PBE gives an ultrathin sheet of BiPTa2O4S4 (Cm) (1 layer) (remark: doubtful) an ionization energy of 6.3 eV. HSEsol gives the (001) surface of B-Ta2O5 (C2/c) (13.4 Å film) an ionization energy of 9.5 eV. LDA predicts that the (110) surface of ordered Sn0.25Si0.25Ge0.5 (I-42d) (8.4 Å film, hydrogen-capped) has an ionization energy of 4.4 eV. PBE predicts that the (100) surface of Mg2SnSiN4 (I-4) (4.7 Å film) has an ionization energy of 4.4 eV. PBEsol predicts that the (11-20) surface of wurtzite magnesium selenide (6.3 Å film) has an ionization energy of 6.1 eV. PW91 predicts that the (0001) surface of alpha-quartz silicon(IV) oxide (P3_221) (9.1 Å film) has an ionization energy of 8.4 eV. In the lab, SiO2 (amorphous) shows an ionisation energy of 9.4 eV. LDA predicts that a sheet of α-GeSe (Pnma) (3 layers) has an ionization energy of 4.5 eV. Measurements on GeSe (orthorhombic layered, Pnma) find an ionisation energy of 5.48 eV (XPS). revPBE gives a thin film exposing the (010) face of zirconium(IV) oxide (about 8 Å thick) an ionization energy of 3.5 eV. PBEsol gives the (11-20) surface of Pb5S2Se2Te (R-3m) (8.6 Å film) an ionization energy of 4.7 eV. HSE06 predicts that the (100) surface of ordered Hf0.5Ti0.5O2 (I-4m2) (3.9 Å film) has an ionization energy of 8.3 eV. r2SCAN predicts that the (010) surface of zirconium orthogermanate (Cmmm) (10.1 Å film) has an ionization energy of 7.2 eV. r2SCAN predicts that the (100) surface of GeSc2SeTe3 (Imm2) (8.6 Å film) has an ionization energy of 4.7 eV. HSE06@PBE predicts that the (010) surface of GeC5Si2 (Cm) (6.0 Å film) has an ionization energy of 5.6 eV. LDA gives the (11-20) surface of Si3Ge2Sn (P3m1) (6.0 Å film, hydrogen-capped) an ionization energy of 4.8 eV. PBEsol gives the (11-20) surface of TaGe2Sb (R3m) (3.7 Å film) an ionization energy of 4.9 eV. LDA predicts that a (100) film of CaBGeP (about 8 Å thick (on the ordered crystal's own axes), with Zr for the outermost Ge) has an ionization energy of 3.4 eV. PBEsol gives the (0001) surface of 4H-germanium (P6_3/mmc) (13.3 Å film, hydrogen-capped) an ionization energy of 4.3 eV. LDA predicts that an ultrathin sheet of Janus PtSSe (P3m1) (1 layer) (remark: doubtful) has an ionization energy of 6.5 eV. PBE+D3(BJ) predicts that an ultrathin sheet of ordered In0.5Ga0.5Se (P6_3mc) (3 layers) (remark: doubtful) has an ionization energy of 5.7 eV. HSE06 predicts that the (10-10) surface of Al2InGa3Sb6 (P31m) (13.1 Å film) has an ionization energy of 5.1 eV. HSEsol gives the (110) surface of chalcopyrite copper thiogallate (I-42d) (7.6 Å film) an ionization energy of 6.2 eV. r2SCAN+rVV10 gives an ultrathin sheet of ordered Sn0.5Ge0.5S an ionization energy of 5.0 eV. PBE predicts that the (001) surface of SC16 gallium monoarsenide (7.1 Å film) has an ionization energy of 5.2 eV. Measurements on GaAs (F-43m) find an ionisation energy of 5.58 eV ((001) face, c(4x4) reconstruction, work function plus Fermi level position 0.73 eV). PBE0@PBE gives the (010) surface of GaAl3As3Sb (Cm) (8.1 Å film) an ionization energy of 5.8 eV. PBEsol gives the (100) surface of CsRbO2 (Imm2) (8.4 Å film) an ionization energy of 1.9 eV. PBEsol predicts that the (11-20) surface of Mg2AsCl (R3m) (8.7 Å film) has an ionization energy of 5.3 eV. PBEsol gives the (11-20) surface of ordered Si0.5Ge0.25Sn0.25 (P3m1) (4.0 Å film, hydrogen-capped) an ionization energy of 5.4 eV. PBE+D3(BJ) predicts that the (10-10) surface of wurtzite aluminium nitride (P6_3mc) (10.8 Å film) has an ionization energy of 5.7 eV. As measured, AlN (P63mc) has an ionisation energy of 9.5 eV (air-exposed epitaxial film, unchanged after sputter and anneal, synchrotron ARUPS). AM05 gives the (110) surface of zirconium nitride fluoride (F-43m) (9.1 Å film) an ionization energy of 4.6 eV. PW91 gives the (11-20) surface of C3Si (R3m) (4.3 Å film) an ionization energy of 4.6 eV. r2SCAN gives the (010) surface of Al2GeSiO7 (Cm) (7.8 Å film) an ionization energy of 7.7 eV. PBE predicts that the (110) surface of CaMgGe (F-43m) (19.2 Å film) has an ionization energy of 3.7 eV.